In4SSe [#156] | PET-OMAD-S (machine-learned potential) (remark: doubtful: it includes the strain energy of another functional's geometry) | formation energy: -0.3 eV per atom
Hf2KO6Sc [#38] | HSE03 | calculated band gap: 4.9 eV
boron orthophosphate (BPO4) [#1], -3% biaxial strain in the (001) plane | HSE06@PBE | calculated band gap: 7.7 eV
GaAl3O6 [R-3], -1% biaxial strain in the (0001) plane | PBE | lattice constant a: 4.879 Å | lattice constant c: 13.74 Å | density: 4.337 g/cm³ | mean distance to the nearest neighbour: 1.868 Å | shortest distance from Al to its first shell of neighbours: 1.843 Å | longest distance from Al to its first shell of neighbours: 2.019 Å
GeN8PbSi3Sn [#6], -2% biaxial strain in the (001) plane | PET-MAD-S 1.6 (machine-learned potential) | volume: 12 Å³ per atom
BeO2Sn [#122] | PBEsol | volume: 11 Å³ per atom
GaInO5Sn [#10] | SevenNet-l3i5 (machine-learned potential) | formation energy: -1.7 eV per atom
Mg2SSe [#166] | PBEsol+D3(BJ) | hole mass (harmonic mean over directions): 0.399 m_e
Co2Pd3Si10 [#139] | r2SCAN+rVV10 | density of states within about 0.4 eV of the Fermi level: 0.237 states/eV per atom
tellurium(II) bromide (TeBr2) [#136] | r2SCAN+D4 | calculated band gap: 1.0 eV
Cr2SeTe [#38], -1.5% biaxial strain in the (100) plane | LDA | density of states within about 0.4 eV of the Fermi level: 0.671 states/eV per atom | largest spin moment on one atom: 3.624 μB
Al2CoPt [#123] | PBEsol | lattice constant a: 2.964 Å | lattice constant c: 5.842 Å | density: 9.962 g/cm³ | mean distance to the nearest neighbour: 2.521 Å
HfMo2N3 [#194] | r²SCAN (remark: doubtful: it includes the strain energy of another functional's geometry) | energy relative to the P-6m2 order: -15.99 meV/atom
BiHf2LiO6 [#121] | MACE-MPA-0 (machine-learned potential) | formation energy: -2.8 eV per atom
cubic perovskite lead(II) zirconate | PET-OMAD-S (machine-learned potential) | lowest optical phonon at the zone centre (negative if imaginary): -140.7 cm⁻¹
wurtzite zinc telluride | PBE | shear modulus (Hill average): 21.91 GPa | Young's modulus (Hill average): 56.17 GPa | elastic constant C11: 74.36 GPa | elastic constant C12: 31.00 GPa | elastic constant C13: 22.06 GPa; vs experimental value: ZnTe (F-43m): shear modulus = 23.4 GPa, Young's modulus = 61.1 GPa
fcc iridium [#225], at 12 GPa | PBEsol | calculated band gap: 0.0 eV; vs experimental value: Ir (fcc, Fm-3m) at ambient pressure: band gap = 0 eV (a metal, no gap)
Ge2SSe3 [P-3m1] | LDA (remark: doubtful: it includes the strain energy of another functional's geometry) | formation energy: -0.2 eV per atom
Cd5S3Se2 [#160], +1% biaxial strain in the (0001) plane | revTPSS | calculated band gap: 0.9 eV
CrO2Pd [#12] | PBE (remark: doubtful: the average over energy may be far from the value at the Fermi level itself, and can even change the other way) | density of states within about 0.4 eV of the Fermi level: 0.324 states/eV per atom
layered LiCoO2 [R-3m], +3% biaxial strain in the (0001) plane | PBE (remark: doubtful) | mean electronic relative permittivity: 9.107 | long-wavelength refractive index (mean over directions): 3.018
CdCs2I6Sn [#83], +1.5% biaxial strain in the (100) plane | HSE06@PBE | calculated smallest direct gap: 2.096 eV
HfSi4W [#38] | PBEsol | calculated band gap: 0.0 eV
Cl3I3La2 [#38] | LDA (VWN) (remark: doubtful) | hole mass (harmonic mean over directions): 0.803 m_e